DFT results

We ran HSE06@PBE on the (100) surface of ordered Mg₀.₅Zn₀.₅F₂ (No. 65) (13.4 Å thin film) and found that its theoretical minimum direct band gap is 6.680 eV.
When the (110) surface of rutile (TiO₂) (6.5 Å thin film) is calculated with r²SCANh, the theoretical minimum direct band gap is 3.706 eV. In the lab, bulk TiO2 (rutile, P42/mnm) shows a smallest direct gap of 3.2 eV.
We ran HSE06@PBE on the (0001) surface of beta-Ge₃N₄ (No. 176) (4.6 Å thin film) and found that its theoretical minimum direct band gap is 1.515 eV.
When the (100) surface of Al₂GaAs₃ (No. 44) (12.1 Å thin film) is calculated with HSE06@PBE, the theoretical minimum direct band gap is 2.006 eV.
When the (11-20) surface of SrAlGeH (P3m1) (8.5 Å film) is calculated with HSE06@PBE, the theoretical minimum direct band gap is 1.318 eV.
We ran HSE06@PBE on a freestanding sheet of LuYCl₆ (No. 5) (thickness of 3 layers) and found that its theoretical minimum direct band gap is 6.403 eV.
We ran HSE06@PBE on a freestanding sheet of ordered GaSe₀.₇₅S₀.₂₅ (No. 8) (1-layer slab) and found that its theoretical minimum direct band gap is 3.062 eV.
We ran GGA-PBEsol on zinc-blende InP (F-43m) and found that its theoretical minimum direct band gap is 0.378 eV. In the lab, it shows a band gap of 1.34 eV (zincblende, 300 K, direct).
We ran LDA on AlBN2 (P3m1) and found that its theoretical minimum direct band gap is 4.965 eV.
When the (001) surface of NbYO₄ (No. 4) (15.8 Å thin film) is calculated with GGA-PBEsol (remark: doubtful), the theoretical minimum direct band gap is 2.634 eV. Experimentally, NbYO4 (C2/c) has an optical gap of 4.4 eV (at an unstated temperature, from Tauc plots of transmittance, on a single crystal).
When the (110) surface of Sn2SiGe (Imm2) (12.4 Å film, hydrogen-capped) is calculated with HSE, the theoretical minimum direct band gap is 1.140 eV.
We ran r²SCAN on the (0001) surface of 4H-Ge (20.0 Å layer with hydrogen surface passivation) and found that its theoretical minimum direct band gap is 0.231 eV.